When tetragonal BeSiSb₂ in #115 is calculated with r2SCAN meta-GGA, the volume is 24.5 Å³ per atom.
We ran r²SCAN+rVV10 on tetragonal TaPb in #123 and found that its volume is 23.6 Å³ per atom.
When monoclinic Si₂PF₁₁ in #8 is calculated with r²SCAN+rVV10, the volume is 15.4 Å³ per atom.
When orthorhombic Li₂CuCoO₄ in #74 is calculated with r²SCAN+U, the volume is 8.2 Å³ per atom.
When rhombohedral YHI in #166 is calculated with r²SCAN+rVV10, the volume is 23.3 Å³ per atom.
We ran r2SCAN meta-GGA on cubic YMg₂ in #227 and found that its volume is 26.0 Å³ per atom. Experimentally, YMg2 (P63/mmc) has a volume of 25.47 Å³/atom (diffraction).
We ran r²SCAN+rVV10 on monoclinic AgHgAuS₂ in #15 and found that its volume is 22.7 Å³ per atom.
We ran r²SCAN+rVV10 on monoclinic Sc₂MoO₆ in #5 and found that its volume is 12.6 Å³ per atom.